We ran HSE06 on MgTlInZnF6 (F-43m) (remark: doubtful) and found that its hole mass (harmonic mean over directions) is 1.243 m_e.
We ran SCAN on ZrO2 (P42/nmc) and found that its calculated band gap is 4.58 eV. Experiment gives ZrO2 (P42/nmc) a band gap of 5.8 eV (tetragonal).
When rhombohedral Sb2InGaS6 (R3, #146) is calculated with PET-OMat-S (machine-learned potential), the volume is 24.2 Å³/atom.
We ran r²SCAN on hexagonal Cu3SrSi2 (P6/mmm, #191) and found that its calculated band gap is 0.00 eV.
When trigonal Sn6O (P-31m, #162) is calculated with PET-OMAD-S (machine-learned potential), the volume is 23.3 Å³/atom.
When Cu2Ga2SeS3 (C2) is calculated with HSEsol, the bulk modulus is 84 GPa.
We ran r²SCAN+D3(BJ)-ATM on tetragonal Zn2PdTa3 (P4/mmm, #123) and found that its volume is 16.0 Å³/atom.
We ran PBEsol on orthorhombic MoGe (Cmcm, #63) and found that its resistivity at 300 K is 26.5 μΩ cm.
We ran LDA (VWN) on hexagonal AuEuGe (P-6m2, #187) and found that its mean Fermi velocity is 1.998 10⁵ m/s, its spin polarisation near the Fermi level is 72.96 % and its largest spin moment on one atom is 6.638 μB.
When rhombohedral WTa2N3 (R32, #155) is calculated with PBEsol, the formation energy is -1.02 eV/atom.
We ran rigid-ion Morse (force field) on orthorhombic ZnSr2O3 (Pnma, #62) ((100) biaxial strain, ε = +1%) and found that its volume is 14.9 Å³/atom.
When rhombohedral NbHfC2 (R3m, #160) (cell parameters taken from TiNbC2) is calculated with r²SCAN, the mean distance to the nearest neighbour is 2.195 Å and the mean distance from the Hf site to its 6 nearest neighbours is 2.233 Å.
We ran PBEsol on Li2CdSiSe3Te (Cm) and found that its volume is 24.8 Å³/atom.
When trigonal Zn2MgO3 (P3m1, #156) (pressure: 15 GPa) is calculated with PET-OMAD-S+D3(BJ) (machine-learned potential), the volume is 10.6 Å³/atom.
We ran SCAN+rVV10 on hexagonal lanthanum nitride (LaN) (P63/mmc, #194) and found that its formation energy is -1.60 eV/atom. Measurements on LaN (NaCl type, Fm-3m) find a formation enthalpy of -72 kcal/mol.
When monoclinic lithium chromium oxide (LiCrO2) (P2/c, #13) is calculated with HSE06, the volume is 8.7 Å³/atom. Experimentally, LiCrO2 (R-3m) has a volume of 8.76 Å³/atom (diffraction).
When monoclinic TaNbC (P21/m, #11) is calculated with optB88-vdW, the volume is 14.1 Å³/atom.
When Ti4BC3 (Cm) is calculated with BLYP, the density of states within about 0.4 eV of the Fermi level is 0.368 states/eV per atom.
We ran HSE06 on cubic AlLa2Mg (Fm-3m, #225) and found that its calculated band gap is 0.00 eV.
When tetragonal strontium thioaluminate (SrAl2S4) (I422, #97) is calculated with r²SCAN, the volume is 23.6 Å³/atom.
When monoclinic MgSr5O6 (C2/m, #12) ((100) biaxial strain, ε = +1%) is calculated with rigid-ion Morse (force field), the energy relative to the unstrained cell is 1.233 meV/atom and the mean in-plane stress, positive in tension is 1.247 GPa.
When cubic Ga3AlPt4Ge4 (P-43m, #215) (+1% [001] uniaxial strain) is calculated with HSE06, the density of states within about 0.4 eV of the Fermi level is 0.256 states/eV per atom, the energy relative to the unstrained cell is 0.300 meV/atom and the uniaxial stress, positive in tension is 0.552 GPa.
We ran HLE16 on orthorhombic TiZrNa2RbCsO6 (Amm2, #38) and found that its mean electronic relative permittivity is 2.918 and its long-wavelength refractive index (mean over directions) is 1.708.
We ran PBEsol on chalcopyrite LGSe and found that its formation energy is -0.89 eV/atom.
We ran PBEsol on rock-salt lead(II) telluride (Fm-3m, #225) (remark: without LO-TO splitting) and found that its highest zone-center phonon is 44 cm-1. When it is measured, the highest zone-centre phonon is 18 cm⁻¹ (rock salt, 5 K, optical spectroscopy).
We ran MACE-MPA-0 (machine-learned potential) on rhombohedral TaLaCa2O6 (R-3, #148) and found that its shear modulus (Hill average) is 60.37 GPa, its Young's modulus (Hill average) is 155.8 GPa, its elastic constant C11 is 230.1 GPa, its elastic constant C12 is 102.0 GPa, its elastic constant C13 is 69.34 GPa and its elastic constant C33 is 185.3 GPa.
We ran HSE06 on LaPtSi3 (Fmm2) and found that its calculated band gap is 0.00 eV.
When tetragonal Au3Ti2 (P4/nmm, #129) is calculated with BEEF-vdW, the calculated band gap is 0.00 eV.
When tetragonal CuBa2O2F2 (I4/mmm, #139) (shear strain of +5.4% between the [110] and [001] directions) is calculated with r²SCAN+D3(BJ), the density of states within about 0.2 eV of the Fermi level is 0.105 states/eV per atom, the energy relative to the unstrained cell is 3.743 meV/atom and the shear stress is 1.409 GPa.
When 4H-zinc sulphide (P63mc, #186) is calculated with LDA, the volume is 18.5 Å³/atom. As measured, it has a volume of 19.81 Å³/atom (4-layer polytype, diffraction).
When monoclinic Ag2KCsO4 (C2, #5) ((001) biaxial strain, ε = -3%) is calculated with PBEsol, the volume is 21.3 Å³/atom.
When trigonal SrCd2O3 (P-3m1, #164) is calculated with PET-OMAD-S (machine-learned potential) (remark: without LO-TO splitting), the highest zone-center phonon is 432 cm-1.